Simulation summary

Crystal	Space group	Theory	Remark	Result	measured
orthorhombic ScH2 (scandium(II) hydride)	Pnma	DFT-PBE	-	V/N 9 Å³/atom	ScH2 (Fm-3m): volume = 9.12 Å³/atom (diffraction)
cubic Ti4H	Pm-3m	DFT (r2SCAN)	-	density 4.53 g cm⁻³; decomposition energy (negative if stable) 81 meV/atom; energy of cohesion 4.30 eV atom⁻¹; total DOS at the Fermi energy 1.26 per eV per atom	-
orthorhombic Rb4Mn3F12	Cmmm	r2SCAN+U	the magnetic order is undecided	maximum magnetic moment on an individual atom 4.20 μ_B; magnetisation μ_0M 0.00 T; magnetic energy difference ΔE = E_other − E_FM (lowest-energy other order) -17 meV per magnetic atom	-
orthorhombic KTaB2O6	Pmn21	hybrid DFT (HSE06)	-	calculated minimum direct band gap 5.55 eV; density 4.09 g cm⁻³; decomposition energy (negative if stable) -8 meV/atom	-
KCuThSe3	Cmcm	DFT (r2SCAN)	-	V/N 28 Å³/atom	-
InSb2S4Cl	C2/m	DFT-PBE	-	V/N 26 Å³/atom	volume = 24.32 Å³/atom (293 K, diffraction)
rhombohedral Ca3Y2Te6	R-3m	r2SCAN+rVV10	-	exfoliation energy (E_exf) 15.5 meV Å⁻²	-
monoclinic Na2ZrSe3	C2/m	hybrid DFT (HSE06)	-	V/N 24 Å³/atom	volume = 23.81 Å³/atom (diffraction)
AlB2-type lutetium diboride	P6/mmm	DFT (r2SCAN)	-	bulk modulus K 183 GPa	-
monoclinic (C4H8O2)(Br2)	C2/m	r2SCAN+D4	-	wavenumber of the most intense Raman band in the region above 50 cm⁻¹ 262 cm-1; dS/dΩ of the strongest Raman line with ω > 50 cm⁻¹ 5435.6 10⁻⁹ per cm and steradian; Raman efficiency summed over all non-longitudinal modes above 50 cm⁻¹ 8669.7 10⁻⁹ per cm and steradian; area fraction of the strongest peak in the Raman spectrum 63 %; highest Γ-point phonon frequency without LO–TO splitting 3107 cm-1	-
hexagonal LiEuSb	P63/mmc	DFT (r2SCAN)	-	V/N 26 Å³/atom	-
trigonal LiMn2SbO6	P312	DFT (r2SCAN)	-	density 5.16 g cm⁻³; decomposition energy (negative if stable) 33 meV/atom; energy of cohesion 4.69 eV atom⁻¹	-